When KMo2(P2O7)2 (P-1) is calculated with HSE, the largest unsigned sphere-projected magnetic moment among molybdenum sites is 1.76 μB. We ran HSE on CsMgVI6 (C2) and found that its largest unsigned sphere-projected magnetic moment among vanadium sites is 1.98 μB. We ran HSE on Ni3TeO6 (P21/c) and found that its largest unsigned sphere-projected magnetic moment among nickel sites is 1.70 μB and its largest unsigned sphere-projected magnetic moment among oxygen sites is 0.10 μB. Experiment gives Ni3TeO6 (R3) an ordered moment of 1.93 μB (for Ni, 1.5 K, neutron powder diffraction). We ran HSE on SrNiS2 (P4/nmm) and found that its largest unsigned sphere-projected magnetic moment among nickel sites is 1.40 μB. We ran HSE on Na2MnCr2O6 (C2/m) and found that its largest unsigned sphere-projected magnetic moment among manganese sites is 2.69 μB and its largest unsigned sphere-projected magnetic moment among chromium sites is 2.43 μB. We ran HSE on MnSnO3 (C2/c) and found that its largest unsigned sphere-projected magnetic moment among manganese sites is 4.21 μB. When CeAcSbO2 (I4mm) is calculated with HSE, the largest unsigned sphere-projected magnetic moment among cerium sites is 0.85 μB. When Sr2Pb2DyCu3O8 (P4/mmm) is calculated with HSE (remark: 4f moments left out), the largest unsigned sphere-projected magnetic moment among copper sites is 0.67 μB.